Calculated properties

When Hf₄InC₂Sb in P6̄m2 is calculated with r2SCAN+rVV10, the optical reflectance for 589 nm light is 50.55 %, the refractive index at 589 nm is 2.558, the extinction coefficient k at 589 nm is 2.834, the refractive index at 193 nm is 1.818 and the extinction coefficient k at 193 nm is 2.189.
When Mg₄WTe₃O₁₆ in C2 (biaxially strained by -3% in the (001) plane) is calculated with HSE06, the theoretical direct band gap is 4.343 eV, the energy relative to the unstrained structure is 18.96 meV atom⁻¹ and the direction-averaged in-plane stress σip (positive for tension) is -9.462 GPa.
When RaSrCaFeS₆ in F4̄3m (non-spin-polarized) is calculated with PBEsol, the a-axis length is 9.645 Å, the mass density is 4.457 g/cm^3 and the average nearest-neighbor distance is 2.495 Å.
When YNaSn₂S₄ in P2/m (fixed YAgSn₂S₄ cell) is calculated with r²SCAN, the average nearest-neighbor distance is 2.796 Å and the average nearest-neighbor distance at the 6-coordinate Na site is 2.839 Å.
When CoCuAl in Imma is calculated with MACE-MPA-0 (machine-learned potential), the mean atomic volume is 12.9 Å3/atom.
We ran mTASK on InAl₃As₃P in Amm2 and found that its strong-absorption edge at α = 10 × 10⁴ cm⁻¹ is 3.653 eV, its optical reflectance for 589 nm light is 21.88 %, its refractive index at 589 nm is 2.758, its extinction coefficient k at 589 nm is 0.000, its refractive index at 193 nm is 2.333 and its extinction coefficient k at 193 nm is 2.695.
We ran r²SCAN on Pd₇AgCuSn₃ in Imm2 and found that its DOS within ~0.4 eV of EF is 0.374 states/eV per atom.
We ran HSE06 on Zr₂TaS₆ in C2/m and found that its theoretical energy gap is 0.00 eV.
When HfIr in P4/mmm is calculated with SCAN, the mean atomic volume is 16.7 Å3/atom.
When ordered Hg₀.₅Zn₀.₅O in R3̄m (biaxially strained by -0.8% in the (101̄0) plane) is calculated with SCAN (remark: doubtful: a label or description may not fit the structure that was computed), the hole effective mass mh* harmonically averaged over directions is 1.205 mₑ.
We ran HSE06 on ordered Hg₀.₂₅Cd₀.₇₅Se in R3m (fixed HgCd₃S₄ cell) and found that its average nearest-neighbor distance is 2.554 Å and its average nearest-neighbor distance at the 4-coordinate Se site is 2.556 Å.
When Sc₆AsN₅ in P31m is calculated with SOGGA, the mean atomic volume is 15.4 Å3/atom.
We ran rev-vdW-DF2 on Bi₄Se₄TeS in C2/m and found that its ΔHf is -0.35 eV/atom.
When Li2MgSnTe4 in I-4 is calculated with AM05, the theoretical energy gap is 1.28 eV.
We ran MACE-MPA-0 (machine-learned potential) on Fe₂Co in P3̄m1 (biaxially strained by -1.2% in the (0001) plane) and found that its energy relative to the unstrained structure is 4.624 meV atom⁻¹ and its direction-averaged in-plane stress σip (positive for tension) is -5.342 GPa.
When CO2-III in Cmce is calculated with HSE06+D3, the theoretical direct band gap is 8.761 eV and the hole effective mass mh* harmonically averaged over directions is 3.044 mₑ.
When HfCoC2 in P4/nmm is calculated with r²SCAN, the DOS within ~0.2 eV of EF is 0.421 states/eV per atom.
When NbTe₂ in P6̄m2 (under uniaxial strain of -3% in the [11̄00] direction) is calculated with HISS, the theoretical energy gap is 0.00 eV. When unstrained NbTe2 (phase not stated) is measured, the band gap is 0 eV (metallic, no gap).
We ran LDA on Al₂Ir in I4₁/amd and found that its DOS within ~0.2 eV of EF is 0.406 states/eV per atom.
When ordered Cu₄Sn₀.₅Ge₀.₅ in P422 is calculated with HSE06, the theoretical energy gap is 0.00 eV.
We ran DD-r2SCANH on 3R-GaSe (pressure: 3 GPa) and found that its theoretical energy gap is 1.73 eV. Experimentally, GaSe (R3m) at ambient pressure has a band gap of 2.0 eV.
We ran LDA on ZrSn₃Se₈ in P3̄m1 and found that its Hill-averaged shear modulus GH is 18.47 GPa, its Hill-averaged Young's modulus is 48.36 GPa, its c11 is 96.36 GPa, its c12 is 36.14 GPa, its c13 is 26.20 GPa and its c33 is 43.63 GPa.
When Sr₂Pd₄ZnPb₃ in P4̄m2 is calculated with r²SCAN, the mean atomic volume is 23.8 Å3/atom.
When Cs₂RbFeF₆ in I4/m (antiferromagnetic order between adjacent (101) planes) is calculated with PBEsol, the largest on-site spin moment is 3.910 μ_B and the total energy with respect to the ferromagnetically initialised solution is -0.85 meV per Fe atom.
We ran TM on WTi₂Se₆ in P6̄m2 and found that its DOS within ~0.2 eV of EF is 0.251 states/eV per atom.
We ran SOGGA on MgNi₂Ga in P4/mmm and found that its mean atomic volume is 12.7 Å3/atom.
When Zr₃S₂Se₂Te₂ in P3m1 is calculated with r2SCAN+rVV10, the DOS within ~0.2 eV of EF is 0.416 states/eV per atom.
When Fe₂Ag₃Ge in P6₃/mmc is calculated with PBEsol, the mass density is 8.723 g/cm^3, the average nearest-neighbor distance is 2.499 Å, the a-axis length is 5.379 Å, the c-axis lattice parameter is 7.716 Å and the average nearest-neighbor distance at the 12-coordinate Ag site is 2.805 Å.
When Zr₄CrAlN₂ in P6̄m2 is calculated with PBEsol (remark: doubtful), the mean atomic volume is 15.4 Å3/atom.
When WTi₂S₄Se₂ in P6̄m2 is calculated with r2SCAN+D3(BJ), the DOS within ~0.2 eV of EF is 0.389 states/eV per atom.
When KFe₂S₂ in I4/mmm is calculated with PBEsol+DMFT, the largest long-lived d-shell local moment in the paramagnetic state is 0.262 μ_B, the maximum instantaneous local moment of a d shell is 1.823 μ_B and the m*/m_band is 1.419.
We ran LDA on BaPd2Sb2 in I4/mmm (+3.6% uniaxial strain along [100]) and found that its DOS within ~0.2 eV of EF is 0.403 states/eV per atom, its energy relative to the unstrained structure is 9.721 meV atom⁻¹ and its tension-positive uniaxial stress is 3.619 GPa.